Li₂CdSiTe₄ (space group I4̄2m) / r²SCAN+rVV10 / calculated minimum direct band gap 1.67 eV
indium tantalum oxide (InTaO₃) (space group C2/m) / a calculation of effective masses (r²SCAN on HSE06's structure, without spin-orbit coupling) / separation ΔE between the top valence band and the next lower band at the hole band edge 0.63 eV
strontium scandium hafnium nitride (SrSc₇Hf₁₆N₁₆) (space group Fmmm) / r²SCAN / heat of formation -1.52 eV/atom
Ba3MgSb2O9 (space group P63/mmc), (10-14) surface / r²SCAN+rVV10 (remark: may be polar) / surface energy γ 1.39 J m-2
intermetallic Ru₂Pt₃ (space group I4/mmm) / r²SCAN / modulus of rigidity (G) 124 GPa / Young's modulus (Y) 326 GPa
intermetallic Y₃Zn₂Al (011̄3) (space group P3̄m1) / r²SCAN+rVV10 / surface energy γ 1.39 J m-2
AlGeO₃ (space group P3̄1m) / r²SCAN / average volume per atom 11.7 A^3/atom
Ga2GeSe (space group I-42d) / r²SCAN / heat of formation -0.35 eV/atom
intermetallic Sc₂Rh₃Au₃ (space group P4mm) / r²SCAN / modulus of rigidity (G) 68 GPa / Young's modulus (Y) 180 GPa
ordered Hg₀.₂₅Cd₀.₇₅O (space group Pmn2₁) / r²SCAN / modulus of rigidity (G) 12 GPa / Young's modulus (Y) 33 GPa
Bi₂GeSe₄ (space group R3m) / the study of doping limits (r²SCAN+rVV10, against HSE06's band edges) / n-type Fermi-level limit below E_C 0.41 eV / VBM-referenced Fermi energy at the hole-doping limit 0.38 eV
Mg₆SeS₅ (space group C2/m) / r²SCAN / heat of formation -1.63 eV/atom
strontium zinc germanide (SrZn₄Ge₃) (space group P4/mmm), (113) face / r²SCAN / surface energy γ 0.72 J m-2
Ag24FeSb7O32 (space group P1) / HSEsol / mass per unit volume 7.78 g/cm³ / formation energy ΔE_cp relative to the most competing phases 35 meV/atom
TlBrCl (111) (space group Fmm2) / r²SCAN+rVV10 / surface energy γ 0.19 J m-2
Hf3TaRu4 (space group P4/mmm), (001) surface / r²SCAN / surface energy γ 2.69 J m-2
intermetallic NaCo₂Al₉ (space group P6/mmm) / r²SCAN / transport spin polarization (negative if minority spins dominate) 0.00 % / smallest principal plasma frequency 3.06 eV / largest principal plasma frequency 4.58 eV / ρλ product 25.6 10⁻¹⁶ Ω m² / resistivity times electron mean free path along the axis where the product is smallest 16.4 10⁻¹⁶ Ω m² / (ρλ)_max (worst axis) 35.8 10⁻¹⁶ Ω m²
niobium tungsten boride (NbWB₂) (space group Amm2), (111) face / RPBE / RPBE adsorption energy of CO -1.58 eV
2H-silver gallate (101̄0) / r²SCAN+rVV10 / semi-local DFT electron affinity (EA) 4.74 eV / VBM depth below vacuum (semi-local functional) 5.88 eV
perovskite GdTiO₃ / r²SCAN / incompressibility 193 GPa
LiSb₂Te₄ (space group R3̄m) / r²SCAN+D4 / heat of formation -0.32 eV/atom
Pd3Pt4 (space group Immm) / r²SCAN / heat of formation -0.02 eV/atom
LuTaO₄ (lutetium orthotantalate) (space group Pbcn) / r²SCAN+rVV10 / net magnetic moment μ 0.00 μB per atom
hafnium copper phosphide (HfCu₂P₂) (space group P3̄m1), (101̄2) face / r²SCAN / work function φ 4.37 eV
Sc₂S₃ (scandium sesquisulfide) (space group Fddd) / HSE06 / average volume per atom 21.3 A^3/atom
manganese titanium oxide (Mn₂Ti₃O₈) (space group C2/m) / HSE06 / calculated band-gap energy 3.18 eV
thorium zirconium carbide (ThZrC₂) (space group R3̄m) / r²SCAN / average volume per atom 16.1 A^3/atom
WRu5 (space group P-62m), (11-21) surface / the study of adsorption in the RPA (on RPBE's orbitals and structures) / E_top − E_other for CO (RPA, most favorable other site) 0.24 eV
Cu₂InBSe₄ (space group I4̄) / r²SCAN / incompressibility 75 GPa
anti-bixbyite trimagnesium dinitride / HSE06 / calculated band-gap energy 2.78 eV [measured: band gap = 2.8 eV]
2H-molybdenum(IV) sulfide / r²SCAN+rVV10 / mass per unit volume 4.90 g/cm³ / formation energy ΔE_cp relative to the most competing phases -258 meV/atom / cohesive energy 5.04 eV/atom [measured: density = 5.06 g/cm³ (hexagonal, molybdenite, 288 K), cohesive energy = 5.13 eV per atom (heats of formation)]
Ni3(PO4)2 (space group Cmce) / r²SCAN+U / calculated band-gap energy 3.64 eV [measured: Ni3(PO4)2 (P21/c): band gap = 4.74 eV (powder, diffuse reflectance)]